CsCl-type cobalt aluminide (at a pressure of 5 GPa) was studied in DFT (PBE), where its lattice constant a equals 2.826 Å, its ρ equals 6.320 g/cc, its mean distance to the closest neighbouring atom equals 2.448 Å, its minimum first-shell distance around Co equals 2.448 Å, its maximum first-shell bond length around cobalt equals 2.448 Å and its relative change in volume ΔV/V_0 equals -2.602 %. When CoAl (CsCl type, Pm-3m) at ambient pressure is measured, a = 2.86 Å. When CoAl (Pm-3m) at ambient pressure is measured, the density is 6.04 g/cm³. WS2 (P63/mmc) (+1% biaxial strain in the (0001) plane) was studied in PBE+D3(BJ), where its lattice constant a equals 3.186 Å, its cell parameter along the c axis equals 12.10 Å, its ρ equals 7.742 g/cc, its mean distance to the closest neighbouring atom equals 2.414 Å, its minimum first-shell distance around S equals 2.414 Å and its maximum first-shell bond length around sulfur equals 2.414 Å. As measured, unstrained WS2 (molybdenite, P63/mmc) has a = 3.145, c = 12.25 Å. As measured, unstrained WS2 (tungstenite, hexagonal, P63/mmc) has a density of 7.5 g/cm³ (283 K). Zr2Ni12P7 (P-6) was studied in DFT (PBE), where its lattice constant a equals 8.988 Å and its cell parameter along the c axis equals 3.588 Å. Measurements on it find a = 8.994, c = 3.575 Å (diffraction). GaAlBN3 (P3m1) (at a pressure of 4.5 GPa) was studied in DFT (PBE), where its lattice constant a equals 2.970 Å, its cell parameter along the c axis equals 14.59 Å, its ρ equals 4.455 g/cc, its mean distance to the closest neighbouring atom equals 1.732 Å, its minimum first-shell distance around B equals 1.510 Å and its maximum first-shell bond length around boron equals 1.511 Å. Ba2TiSnO6 (P4/mmm) (at a pressure of 3 GPa) was studied in DFT (PBE), where its lattice constant a equals 4.079 Å, its cell parameter along the c axis equals 8.120 Å, its ρ equals 6.602 g/cc, its mean distance to the closest neighbouring atom equals 2.172 Å, its minimum first-shell distance around Sn equals 2.040 Å and its maximum first-shell bond length around tin equals 2.108 Å. Zr2TiMoN4 (I-4m2) (-1% isotropic strain within the (001) plane) was studied in DFT (r2SCAN), where its lattice constant a equals 4.416 Å, its cell parameter along the c axis equals 8.855 Å, its ρ equals 7.352 g/cc, its mean distance to the closest neighbouring atom equals 2.180 Å, its minimum first-shell distance around Mo equals 2.209 Å and its maximum first-shell bond length around molybdenum equals 2.225 Å. Within DFT (PBE), PtPdGeSi (Pmn21) is found to have a lattice constant a of 3.610 Å, a lattice parameter b of 5.742 Å, a cell parameter along the c axis of 6.155 Å, a ρ of 10.47 g/cc, a mean distance to the closest neighbouring atom of 2.492 Å and a minimum first-shell distance around Si of 2.440 Å. Within PBE+D3(BJ), MoReS4 (P-6m2) is found to have a lattice constant a of 3.136 Å, a cell parameter along the c axis of 11.93 Å, a ρ of 6.704 g/cc, a mean distance to the closest neighbouring atom of 2.398 Å, a minimum first-shell distance around Re of 2.397 Å and a maximum first-shell bond length around rhenium of 2.397 Å.